DFT results

* Ba2CPNIBr in Cm, 1 + 1 superlattice: MS2 strong-absorption onset (α = 10 μm⁻¹) 3.289 eV, reflectance (589 nm) 13.28 %, refractive index at a wavelength of 589 nm 2.147, k at 589 nm 0.000, refractive index at a wavelength of 193 nm 2.014, k at 193 nm 0.965
* cubic perovskite potassium tantalum oxide: MS0 strong-absorption onset (α = 10 μm⁻¹) 3.255 eV, reflectance (589 nm) 16.84 %, refractive index at a wavelength of 589 nm 2.392, k at 589 nm 0.000, refractive index at a wavelength of 193 nm 1.636, k at 193 nm 1.893 [expt.: refractive index = 2.152 (single crystal, refractive index at 1539 nm)]
* Y2C3N6 in C2/m: mBEEF strong-absorption onset (α = 10 μm⁻¹) 4.390 eV, reflectance (589 nm) 13.63 %, refractive index at a wavelength of 589 nm 2.171, k at 589 nm 0.000, refractive index at a wavelength of 193 nm 2.237, k at 193 nm 1.416
* LiIn2AsS2 in I-4m2: DFT-PBEsol strong-absorption onset (α = 10 μm⁻¹) 2.067 eV, reflectance (589 nm) 28.45 %, refractive index at a wavelength of 589 nm 3.198, k at 589 nm 0.503, refractive index at a wavelength of 193 nm 1.609, k at 193 nm 2.119
* Mg2SnGeO6 in C2/m, 1 + 1 superlattice: DFT-PBEsol strong-absorption onset (α = 10 μm⁻¹) 3.992 eV, reflectance (589 nm) 13.32 %, refractive index at a wavelength of 589 nm 2.149, k at 589 nm 0.000, refractive index at a wavelength of 193 nm 2.343, k at 193 nm 0.506
* RbCN in R3m: DFT-r2SCAN strong-absorption onset (α = 10 μm⁻¹) 6.437 eV, reflectance (589 nm) 5.488 %, refractive index at a wavelength of 589 nm 1.612, k at 589 nm 0.000, refractive index at a wavelength of 193 nm 2.172, k at 193 nm 0.126
* zinc blende boron monoarsenide: DFT-r2SCAN strong-absorption onset (α = 10 μm⁻¹) 3.555 eV, reflectance (589 nm) 28.08 %, refractive index at a wavelength of 589 nm 3.254, k at 589 nm 0.000, refractive index at a wavelength of 193 nm 2.412, k at 193 nm 3.736 [expt.: refractive index = 3.04 (at 908 nm, Fabry-Perot interference)]
* magnesium zinc arsenide Mg2ZnAs2 in P3m1: DFT-r2SCAN strong-absorption onset (α = 10 μm⁻¹) 2.260 eV, reflectance (589 nm) 37.02 %, refractive index at a wavelength of 589 nm 4.093, k at 589 nm 0.230, refractive index at a wavelength of 193 nm 1.200, k at 193 nm 2.612
* LaYZn2As2O2 in P4mm, 1 + 1 superlattice: TASK strong-absorption onset (α = 10 μm⁻¹) 3.267 eV, reflectance (589 nm) 25.03 %, refractive index at a wavelength of 589 nm 3.002, k at 589 nm 0.024, refractive index at a wavelength of 193 nm 1.446, k at 193 nm 2.139
* cubic perovskite yttrium monoaluminate: rSCAN strong-absorption onset (α = 10 μm⁻¹) 5.242 eV, reflectance (589 nm) 12.47 %, refractive index at a wavelength of 589 nm 2.092, k at 589 nm 0.000, refractive index at a wavelength of 193 nm 2.699, k at 193 nm 1.276 [expt.: YAlO3 (Pnma): refractive index = 1.938 (at 589 nm)]
* CdHgO2 in P21/c, 2 + 2 superlattice: r2SCAN+D3(BJ) strong-absorption onset (α = 10 μm⁻¹) 2.086 eV, reflectance (589 nm) 21.63 %, refractive index at a wavelength of 589 nm 2.642, k at 589 nm 0.470, refractive index at a wavelength of 193 nm 1.727, k at 193 nm 1.124
* Ag4Si2TeSSe4 in Pmc21, 2 + 2 superlattice: B3PW91 strong-absorption onset (α = 10 μm⁻¹) 3.082 eV, reflectance (589 nm) 23.45 %, refractive index at a wavelength of 589 nm 2.878, k at 589 nm 0.008, refractive index at a wavelength of 193 nm 2.222, k at 193 nm 1.597
* SrMgPF in P4/nmm: WC strong-absorption onset (α = 10 μm⁻¹) 3.008 eV, reflectance (589 nm) 24.00 %, refractive index at a wavelength of 589 nm 2.921, k at 589 nm 0.012, refractive index at a wavelength of 193 nm 0.753, k at 193 nm 1.817
* thallium silver sulfide TlAgS in P4/nmm: DFT-HSE06 strong-absorption onset (α = 10 μm⁻¹) 2.173 eV, reflectance (589 nm) 30.05 %, refractive index at a wavelength of 589 nm 3.372, k at 589 nm 0.409, refractive index at a wavelength of 193 nm 1.999, k at 193 nm 1.893
* Zn4SeTe3 in R3m: CAM-B3LYP (remark: doubtful: the k-mesh, or the interpolation on it, may be too coarse) strong-absorption onset (α = 10 μm⁻¹) 5.424 eV
* AlGaSSe2 in Imm2, 1 + 1 superlattice: DFT-r2SCAN strong-absorption onset (α = 10 μm⁻¹) 3.781 eV, reflectance (589 nm) 17.69 %, refractive index at a wavelength of 589 nm 2.452, k at 589 nm 0.000, refractive index at a wavelength of 193 nm 2.371, k at 193 nm 1.855